We ran GGA-PBEsol on WMoAgAl9 (P312) (remark: doubtful) and found that its phonon-limited resistivity at 300 K is 175.9 μΩ cm.
When TiMo3 (Cmcm) (in the unit cell of TiV3) is calculated with r²SCAN, the phonon-limited resistivity at 300 K is 6.2 μΩ cm.
We ran GGA-PBEsol on V6IrCo (Pm-3) and found that its phonon-limited resistivity at 300 K is 34.8 μΩ cm.
When IrPt (R-3m) is calculated with r²SCAN, the phonon-limited resistivity at 300 K is 8.8 μΩ cm.
When LaAuIn5 (P4/mmm) is calculated with r²SCAN, the phonon-limited resistivity at 300 K is 22.2 μΩ cm.
We ran r²SCAN on Nb3MoRu2 (Cmmm) and found that its phonon-limited resistivity at 300 K is 29.8 μΩ cm.
When V4SiC2S (P-6m2) is calculated with GGA-PBEsol, the phonon-limited resistivity at 300 K is 31.1 μΩ cm.
We ran GGA-PBEsol on LuPt2Al3 (P6/mmm) and found that its phonon-limited resistivity at 300 K is 26.4 μΩ cm.
We ran GGA-PBEsol on Nb3VZn2C2 (P3m1) (remark: doubtful) and found that its phonon-limited resistivity at 300 K is 75.0 μΩ cm.
We ran GGA-PBEsol on Y2Ni3P4 (P-4m2) and found that its phonon-limited resistivity at 300 K is 28.9 μΩ cm.
We ran r²SCAN on ScHf2N3 (P-3m1) and found that its phonon-limited resistivity at 300 K is 14.7 μΩ cm.
When Co3NiSi8 (Pm-3m) ((110) plane strained biaxially by +3%) is calculated with r²SCAN, the phonon-limited resistivity at 300 K is 11.0 μΩ cm.
When TiMo5AlAg (Pmm2) is calculated with r²SCAN (remark: doubtful), the phonon-limited resistivity at 300 K is 108.7 μΩ cm.
We ran GGA-PBEsol on TaNbWCu (P4mm) and found that its phonon-limited resistivity at 300 K is 27.6 μΩ cm.
We ran GGA-PBEsol on ScTa5 (Cmmm) (in the unit cell of ScMo5) and found that its phonon-limited resistivity at 300 K is 36.3 μΩ cm.
We ran GGA-PBEsol on TiV2Ga4 (I4/mmm) (remark: doubtful) and found that its phonon-limited resistivity at 300 K is 36.8 μΩ cm.
When W3IrPt2 (P4/mmm) is calculated with GGA-PBEsol, the phonon-limited resistivity at 300 K is 23.3 μΩ cm.
We ran r²SCAN on ScHf4Cu (P4/mmm) and found that its phonon-limited resistivity at 300 K is 74.4 μΩ cm.
When ScPd2Ga (P63/mmc) is calculated with r²SCAN, the phonon-limited resistivity at 300 K is 23.6 μΩ cm.
When ordered Zr0.5Ti0.5N (P-3m1) is calculated with GGA-PBEsol, the phonon-limited resistivity at 300 K is 18.8 μΩ cm.
We ran r²SCAN on Ni3Sn (P63/mmc) and found that its phonon-limited resistivity at 300 K is 11.6 μΩ cm. As measured, Ni3Sn (P63/mmc) has a resistivity of 6.5 μΩ cm (single crystal, 300 K, resistivity with current along c).
We ran r²SCAN on BaRu2AsP (I4mm) and found that its phonon-limited resistivity at 300 K is 26.8 μΩ cm.
When Hf2CSn (R3m) is calculated with r²SCAN, the phonon-limited resistivity at 300 K is 13.9 μΩ cm.
We ran r²SCAN on Nb4SnC2P (P-6m2) and found that its phonon-limited resistivity at 300 K is 26.9 μΩ cm.
When ZrCoGe2Si2 (R3m) is calculated with r²SCAN, the phonon-limited resistivity at 300 K is 20.0 μΩ cm.
When Cu2NiAl3 (P4/mmm) is calculated with r²SCAN, the phonon-limited resistivity at 300 K is 7.0 μΩ cm.
When La2Ni2GeAs (P-6m2) is calculated with GGA-PBEsol, the phonon-limited resistivity at 300 K is 61.2 μΩ cm.
We ran GGA-PBEsol on TiGe2 (Fddd) (in the unit cell of TiSi2) and found that its phonon-limited resistivity at 300 K is 9.2 μΩ cm. Experimentally, unstrained TiGe2 (Fddd) has a resistivity of 20 μΩ cm.
When C15 CaAl2 (Fd-3m) is calculated with r²SCAN, the phonon-limited resistivity at 300 K is 10.1 μΩ cm.
We ran r²SCAN on VPd2 (Immm) and found that its phonon-limited resistivity at 300 K is 16.1 μΩ cm.
When HfNbN2 (P-6m2) (1/1 SL) is calculated with r²SCAN, the phonon-limited resistivity at 300 K is 34.9 μΩ cm.
When Y3SbTe2 (P-3m1) (in the unit cell of In3SbTe2) is calculated with GGA-PBEsol, the phonon-limited resistivity at 300 K is 32.0 μΩ cm.